DFT results

formula  symmetry  case  measured  functional  remark  result
ZnCu2SiSe2Te2  C2  -  -  PET-OMat-S (machine-learned potential)  -  mean atomic volume 24.4 A^3/atom
MgBa2SeO6  Fm-3m  fixed Ba2MgTeO6 cell  -  M06  -  calculated bandgap energy 3.25 eV
ScAsS2  P1  -  -  rev-vdW-DF2  -  electron band mass 0.84 m₀
Hg4MgSe5  I-4  -  -  DFT-PBEsol  -  calculated bandgap energy 0.00 eV
Mg2SeTe  R3m  -3.6% isotropic strain within the (0001) plane  -  DFT-PBEsol  -  mean atomic volume 28.3 A^3/atom
TaYN2  P6_3/mmc  fixed ScTaN2 cell  -  hybrid DFT (HSE06)  -  calculated bandgap energy 0.00 eV
BaCaPd2Al4  Amm2  -  -  r2SCAN+SOC  -  formation energy -0.63 eV/atom
Ba4SbTe2Br  I4/mmm  -  -  vdW-DF-cx  doubtful  electron band mass 0.31 m₀
La4Ba2SO7  R3m  +4.5% isotropic strain within the (0001) plane  -  DFT-PBEsol  -  calculated bandgap energy 3.37 eV
CdCu2GeSe2Te2  Fmm2  -  -  TM  -  density of states within about 0.2 eV of the Fermi energy 0.041 states/eV per atom
Ni2ScCaAs2  P-3m1  -  -  MS2  doubtful: it includes the strain energy of another functional's geometry  formation energy -0.88 eV/atom
Mo4Ti3Ta  Pmm2  -  -  PET-OMAD-S (machine-learned potential)  -  formation energy 0.00 eV/atom
Ti2YS  R3m  -  -  DFT-PBEsol  -  wavenumber of the lowest-lying optical phonon at the Brillouin zone centre (negative if imaginary) 65.94 cm⁻¹
Ruddlesden–Popper Ti2Sr3O7  -  shear strain of +1.5% between the [100] and [001] directions  -  hybrid DFT (HSE06)  -  calculated minimum direct energy gap 3.698 eV
NbVC2  P-6m2  -  -  MACE-MPA-0 (machine-learned potential)  -  elastic stiffness c44 95.18 GPa; Hill-averaged Poisson ratio 0.380
Sc4In3N7  Immm  -  -  r2SCAN+D3(BJ)-ATM  -  calculated minimum direct energy gap 1.836 eV
SnZn2O4  Cmmm  -  -  WC  -  calculated bandgap energy 0.68 eV
AlAu3Pd4  I4/mmm  -  -  PET-OMat-S (machine-learned potential)  -  wavenumber of the lowest-lying optical phonon at the Brillouin zone centre (negative if imaginary) 80.56 cm⁻¹
Ruddlesden-Popper Ba2ZrO4  I4/mmm  at 3 GPa  Ba2ZrO4 (I4/mmm) at ambient pressure: a = 4.205, c = 13.587 Å (diffraction)  DFT (r2SCAN)  -  cell parameter a 4.163 angstrom; unit-cell parameter c 13.36 angstrom; D_calc 6.166 g/cm³; average nearest-neighbor distance 2.237 angstrom; smallest first-neighbour distance of zirconium 2.082 angstrom; longest Zr bond length in the first coordination shell 2.112 angstrom
CdO  P63mc  -  CdO (Fm-3m): volume = 12.94 Å³/atom (diffraction)  DFT-PBEsol  -  mean atomic volume 16.1 A^3/atom
Nb2Mn3Ge  R-3m  -  -  DFT (r2SCAN)  -  net magnetic moment μ 0.82 Bohr magnetons per atom
In4PbP4Se  R3m  fixed CdIn4P4Se cell  -  hybrid DFT (HSE06)  without LO-TO splitting  highest phonon wavenumber at q = 0 (without LO–TO splitting) 344 cm⁻¹
AuCa2As  Fm-3m  fixed Ca2AuSb cell  -  vdW-DF3-opt2  -  calculated bandgap energy 0.18 eV
MgRb2CsBr5  Immm  -  -  mBEEF  -  mean atomic volume 38.2 A^3/atom